We ran rVV10 on TlInP2Se6 [P-1] and found that its a is 6.587 Å, its b-axis length is 7.621 Å, its c is 12.345 Å, its unit-cell parameter α is 99.61 deg, its lattice angle β is 94.26 deg and its γ is 114.60 deg.
We ran vdW-DF2 on Sm4GaSbS9 [No. 41] and found that its a is 14.083 Å, its b-axis length is 14.519 Å and its c is 14.720 Å. When it is measured, a = 13.64, b = 13.983, c = 14.166 Å (293 K, diffraction, on the paper's own axes).
When Tl4Ta2S11 [P-1] is calculated with HSE06+D3, the a is 7.544 Å, the b-axis length is 8.761 Å, the c is 13.163 Å, the unit-cell parameter α is 73.62 deg, the lattice angle β is 88.31 deg and the γ is 86.22 deg.
When CuAs2O4 [P42/mbc] is calculated with r2SCAN+U, the a is 8.648 Å and the c is 5.553 Å. Experiment gives it a = 8.59, c = 5.57 Å (trippkeite, single crystal, X-ray diffraction).
We ran HSE06 hybrid DFT on CaV2O6 [C2/m] (remark: it relaxed far from the starting structure) and found that its a is 10.697 Å, its b-axis length is 3.632 Å, its c is 7.140 Å and its lattice angle β is 100.89 deg. Experimentally, CaV2O6 (C2/m) has a = 10.063, b = 3.674, c = 7.04 Å (powder, synchrotron X-ray diffraction, on the paper's own axes).
We ran vdW-DF2 on MnP-type IrSi [Pnma] and found that its a is 5.662 Å, its b-axis length is 3.566 Å and its c is 6.296 Å. Experimentally, it has a = 5.546 Å (powder, on the paper's own axes).
We ran rVV10 on frohbergite (iron ditelluride) and found that its a is 5.339 Å, its b-axis length is 6.347 Å and its c is 3.940 Å. When it is measured, a = 5.29, b = 6.27, c = 3.86 Å (on the paper's own axes).
When B2 LaMg is calculated with GGA-PBEsol, the a is 3.910 Å. Experiment gives it a = 3.97 Å (diffraction).